Q: What does MACE-MPA-0 (machine-learned potential) give for Hf2GaAl in Fm-3m?
A: The volume is 18.9 Å³/atom.

Q: What does MACE-MPA-0+D3(BJ) (machine-learned potential) give for InScGe2O7 in C2?
A: The volume is 12.9 Å³/atom.

Q: What does PET-OMat-S (machine-learned potential) give for AgMnO2 in C2/m (biaxially strained by -1% in the (100) plane) (remark: not the ground state)?
A: The volume is 13.1 Å³/atom.

Task: estimate the DFT-LDA result for NbVW2 in Fm-3m.
Answer: volume 15.0 Å³/atom

Q: What does PET-OMAD-S (machine-learned potential) give for ScAgO2 in P63/mmc (at 8 GPa)?
A: The volume is 12.8 Å³/atom.

Q: What does PET-OMAD-S (machine-learned potential) give for Sn4CGe3 in Amm2?
A: The volume is 25.0 Å³/atom.

Task: estimate the r²SCAN result for BeCdHgTe3 in Cm.
Answer: volume 30.5 Å³/atom

Q: What does PET-OMat-S (machine-learned potential) give for YHfAg4 in Cmmm?
A: The volume is 20.2 Å³/atom.

Task: estimate the MACE-MPA-0 (machine-learned potential) result for K3ClI2 in P-3m1.
Answer: volume 41.1 Å³/atom

Experiment gives GeP (C2/m) a volume of 20.75 Å³/atom (90 K, diffraction).
Task: estimate the r2SCAN+rVV10 result for GeP in P-3m1 (remark: doubtful).
Answer: volume 21.7 Å³/atom

Q: What does GGA-PBEsol give for NiZrF6 in R-3?
A: The volume is 15.5 Å³/atom.

Measurements on LaFeGe3 (I4mm) find a volume of 19.01 Å³/atom (295 K, diffraction).
Q: What does MS0 give for LaFeGe3 in I4mm?
A: The volume is 18.2 Å³/atom.